Simulation summary

Formula & Space group & lab value & Functional & Mean atomic volume [A^3/atom] \\
\hline
hcp Sc & - & volume = 25.00 Å³/atom (diffraction) & DFT-PBE & 24.6 \\
ordered Ga$_{0.5}$In$_{0.5}$Sb & P3m1 & - & PET-MAD-S 1.6 (machine-learned potential) & 32.0 \\